Calculated properties

cubic LaFeO3 (Pm-3m) by DFT-r2SCAN => average volume per atom 11.8 Å^3/atom [measured: LaFeO3 (Pnma): volume = 12.11 Å³/atom (diffraction)]
C9H5N (No. 2), at 1 GPa by B3LYP => calculated minimum direct band gap 4.265 eV
Pd7Cu (Fm-3m) by SevenNet-0 (machine-learned potential) => minimum optical phonon frequency ω_min at the Γ point (imaginary modes negative) 58.05 1/cm
Cd4SnSe5 (No. 139) by BEEF-vdW => calculated band gap 0.00 eV
BaMgAg2Nb2O8 (P-3) by DFT-PBEsol (remark: doubtful: two programs disagree under PBEsol) => E_f -2.25 eV atom⁻¹
C22H14N2O2S (C2/c), +1.6% biaxial strain in the (100) plane, other dimensions held by r2SCAN+D4 => E_strain 0.313 meV/atom, direction-averaged in-plane stress σ_ip (positive for tension) 0.302 GPa
silver bismuth disulfide (AgBiS2) (No. 160) by DFT-HSE06 => calculated band gap 2.15 eV [measured: AgBiS2 (phase not stated): band gap = 0.9 eV (reflectivity)]
Zr6CBi (R-3) by HISS => minimum optical phonon frequency ω_min at the Γ point (imaginary modes negative) 61.73 1/cm